{"compound": "AlIn5N6", "space_group": "No. 157", "method": "PBE", "density [g/cm³]": 6.311, "mean distance to the nearest neighbour [Å]": 2.063, "lattice constant a [Å]": 6.065, "lattice constant c [Å]": 5.659, "mean distance from the In site to its 4 nearest neighbours [Å]": 2.185}
{"compound": "NbW", "space_group": "No. 65", "method": "PBE", "volume [Å³ per atom]": 17}
{"compound": "HfZn2Ge", "space_group": "P4/mmm", "method": "r²SCAN", "bulk modulus [GPa]": 115}
{"compound": "CoCu2Ni", "space_group": "No. 8", "system": "on the lattice of CoPt2Ni", "method": "PBEsol", "density of states within about 0.2 eV of the Fermi level [states/eV per atom]": 1.076, "mean Fermi velocity [10⁵ m/s]": 2.362, "spin polarisation near the Fermi level [%]": -63.61, "largest spin moment on one atom [μB]": 1.777}
{"compound": "GaAl3N4", "space_group": "P3m1", "method": "CHGNet 0.3.0 (machine-learned potential)", "volume [Å³ per atom]": 11}
{"compound": "Li4Fe3CoO8", "space_group": "No. 166", "system": "+1% uniaxial strain along [0001]", "method": "PET-OMat-S (machine-learned potential)", "volume [Å³ per atom]": 9}
{"compound": "Co2Au3In3", "space_group": "No. 156", "method": "rVV10", "density of states within about 0.2 eV of the Fermi level [states/eV per atom]": 0.637, "spin polarisation near the Fermi level [%]": -29.75, "largest spin moment on one atom [μB]": 1.777}
{"compound": "Sn4S2TeSe", "space_group": "No. 6", "system": "-1.2% biaxial strain in the (001) plane", "method": "HSE06@PBE", "remark": "doubtful: the step to a band edge, which was taken from another method's bands, may not hold here", "theoretical smallest direct gap [eV]": 1.178}
{"compound": "HfSiO4", "space_group": "No. 65", "system": "on the lattice of TiSiO4", "method": "HSE06", "theoretical smallest direct gap [eV]": 3.349}
{"compound": "TaNbP2", "space_group": "P-6", "method": "PBE", "remark": "doubtful: it includes the strain energy of another functional's geometry", "energy of formation [eV per atom]": -0.4}
{"compound": "rhombohedral Al4C3", "system": "+3% biaxial strain in the (0001) plane", "method": "r²SCAN", "remark": "doubtful", "mean electron mass [electron masses]": 0.33}
{"compound": "MgZn5Se6", "space_group": "No. 25", "method": "HSE06@PBE", "theoretical band gap [eV]": 2.5}
{"compound": "Ti2PdZn", "space_group": "No. 123", "system": "on the lattice of Mn2PdZn", "method": "PBEsol", "mean distance to the nearest neighbour [Å]": 2.605, "mean distance from the Ti site to its 14 nearest neighbours [Å]": 2.786}
{"compound": "SrYV2O6", "space_group": "No. 31", "method": "PBE+U", "energy of formation [eV per atom]": -3.1}
{"compound": "NiAsSe", "space_group": "No. 198", "method": "PBE", "lattice constant a [Å]": 5.878, "density [g/cm³]": 6.952, "mean distance to the nearest neighbour [Å]": 2.435, "shortest distance from As to its first shell of neighbours [Å]": 2.422, "longest distance from As to its first shell of neighbours [Å]": 2.496, "experimental value": "a = 5.845 Å; NiAsSe (jolliffeite, Pa-3): density = 7.1 g/cm³ (calculated from X-ray cell)"}
{"compound": "CoAgGe2", "space_group": "No. 31", "method": "PBE", "energy of formation [eV per atom]": 0.1}
{"compound": "γ′-Ni4N", "system": "-0.5% biaxial strain in the (110) plane", "method": "LDA (VWN)", "net moment [μB per atom]": 0.2}
{"compound": "Sc2YAlO6", "space_group": "No. 8", "method": "PBE", "theoretical smallest direct gap [eV]": 3.735}
{"compound": "BaGeO3", "space_group": "P63/mmc", "method": "rigid-ion Morse (force field)", "volume [Å³ per atom]": 15}
{"compound": "Al2S3", "space_group": "No. 167", "system": "+3% biaxial strain in the (0001) plane, other dimensions held", "method": "PBE", "energy relative to the unstrained cell [meV/atom]": 21.73, "mean in-plane stress, positive in tension [GPa]": 6.264}
{"compound": "Sc4GaAl3N8", "space_group": "Pm", "system": "-1% uniaxial strain along [100]", "method": "PBEsol", "volume [Å³ per atom]": 10}
{"compound": "Al2CO", "space_group": "No. 187", "method": "PBEsol", "remark": "without LO-TO splitting", "top optical phonon [cm⁻¹]": 754}
{"compound": "MoSeTe", "system": "nanosheet, +1.2% biaxial strain in its plane", "method": "PBE", "hole mass (harmonic mean over directions) [m_e]": 0.628, "energy relative to the unstrained cell [meV/atom]": 3.465, "mean in-plane stress, positive in tension [N/m]": 1.322}
{"compound": "CaCdCl4", "system": "nanosheet, +3% uniaxial strain in its plane, at right angles to a shortest lattice vector, other dimensions held", "method": "RPBE", "electron affinity [eV]": 4.1}
{"compound": "MnTe", "space_group": "No. 194", "system": "at 16 GPa", "method": "PBE", "remark": "doubtful: a missing or small moment may come from starting with too little spin, or none", "volume [Å³ per atom]": 16, "experimental value": "MnTe (Fm-3m) at ambient pressure: volume = 26.73 Å³/atom (diffraction)"}
{"compound": "SnGeSSe", "space_group": "No. 6", "system": "+3% biaxial strain in the (001) plane", "method": "LDA", "hole mass (harmonic mean over directions) [m_e]": 0.625}
{"compound": "B2 NiMn", "space_group": "No. 221", "system": "at 5 GPa", "method": "PBEsol", "net moment [μB per atom]": 2.1}
{"compound": "Hf3Cr2N5", "space_group": "No. 166", "method": "PBEsol", "net moment [μB per atom]": 0.4}
{"compound": "TiGeSi", "space_group": "F222", "system": "-1% biaxial strain in the (001) plane", "method": "MACE-MPA-0 (machine-learned potential)", "volume [Å³ per atom]": 15}
{"compound": "CaSbCl", "space_group": "No. 69", "method": "PET-MAD-S 1.6 (machine-learned potential)", "lowest optical phonon at the zone centre (negative if imaginary) [cm⁻¹]": 51.01}
{"compound": "WS2", "system": "sheet, +4.5% uniaxial strain along a shortest lattice vector", "method": "GFN1-xTB (tight binding)", "theoretical band gap [eV]": 1.7}
{"compound": "SbPbS2", "space_group": "P63/mmc", "method": "PBEsol", "remark": "doubtful", "density of states within about 0.2 eV of the Fermi level [states/eV per atom]": 0.330}